DFT results

r²SCAN predicts that Hg4Zn3Te7 [R3m, no. 160] (R3m ordering, 43% unlike pairs) has a volume of 32.5 Å³/atom.

GGA-PBEsol predicts that Sc3PSe2 [C2/c] has a volume of 19.2 Å³/atom.

PET-OMAD-S (machine-learned potential) gives Ba2TcSe4 [I4/mmm, no. 139] (+1.2% (100) biaxial strain) a volume of 27.6 Å³/atom.

As measured, CdO (Fm-3m) has a volume of 12.94 Å³/atom (diffraction). M06-SX predicts that B2 CdO has a volume of 12.1 Å³/atom.

Experiment gives unstrained CdTiO3 (Pna21) a volume of 11.03 Å³/atom (diffraction). PET-OMat-S (machine-learned potential) predicts that CdTiO3 [Pna21, no. 33] (-1.5% (010) biaxial strain) has a volume of 11.3 Å³/atom.

PET-OMat-S (machine-learned potential) predicts that FeBiO4 [I41md, no. 109] has a volume of 12.7 Å³/atom.

SevenNet-l3i5 (machine-learned potential) predicts that ordered Hf1.5Ti0.5CS [P-3m1, no. 164] has a volume of 14.4 Å³/atom.

Experimentally, CrVO4 (C2/m) at ambient pressure has a volume of 11.66 Å³/atom (293 K, diffraction). r²SCAN gives α-MnMoO4-type CrVO4 (pressure: 1.5 GPa) a volume of 11.6 Å³/atom.

HSE predicts that Nb3WCo2Si4 [C2, no. 5] has a volume of 13.6 Å³/atom.

MACE-MPA-0 (machine-learned potential) gives MnGa4 [Im-3m, no. 229] a volume of 17.9 Å³/atom.

r2SCAN+D3(BJ) gives SiSSe [P21/c] (-2% uniaxial strain along [001]) a volume of 24.7 Å³/atom.

HSE gives ordered Cs0.5K0.5ZnSb [P-3m1, no. 164] a volume of 34.4 Å³/atom.

DFT-LDA predicts that PO2 [I41/amd, no. 141] has a volume of 9.7 Å³/atom.

HSE06+D3(BJ) predicts that C8H6N2O2Te4 [P-1, no. 2] (pressure: 8 GPa) has a volume of 10.9 Å³/atom.

PET-OMat-S (machine-learned potential) predicts that Ba2MgBi2 [Cmc21, no. 36] has a volume of 41.5 Å³/atom.

As measured, C20H14N2 (P-1) at ambient pressure has a volume of 9.28 Å³/atom (296 K, diffraction). r2SCAN+D3(BJ) gives C20H14N2 [P-1] (at 2 GPa) a volume of 8.0 Å³/atom.